DFT results

tetragonal MnSrGe [P4/nmm, tetragonal] / DFT (r2SCAN) / volume per atom 24.1 A^3/atom; vs experiment: volume 24.24 Å³/atom (diffraction)